compound; space group; case; theory; result; lab value
Ta3Nb; P4/mmm, no. 123; -; GGA-PBEsol; "C13 162.4 GPa; C33 284.4 GPa; C44 67.28 GPa; direction-averaged Drude plasma frequency 8.785 eV; ωp (basal plane) 8.736 eV; unscreened plasma frequency along c 8.882 eV"; -
Li2CN2 (lithium cyanamide); I4/mmm, no. 139; +2% uniaxial strain along [001]; GGA-PBEsol; "hole conductivity effective mass (directional harmonic mean) 1.113 mₑ; Hill-averaged shear modulus GH 17.94 GPa; Hill-averaged Young's modulus 48.09 GPa; C11 62.00 GPa; C12 30.38 GPa"; -
InN (indium nitride); -; -1.6% biaxial strain in the (0001) plane; PET-OMat-S (machine-learned potential); average volume per atom 15.8 Å3/atom; unstrained InN (P63mc): volume = 15.39 Å³/atom (diffraction)
Ga3RhLa; I4mm, no. 107; -; r2SCAN meta-GGA; lowest optical-branch frequency at the BZ center (negative for an imaginary mode) 70.21 cm⁻¹; -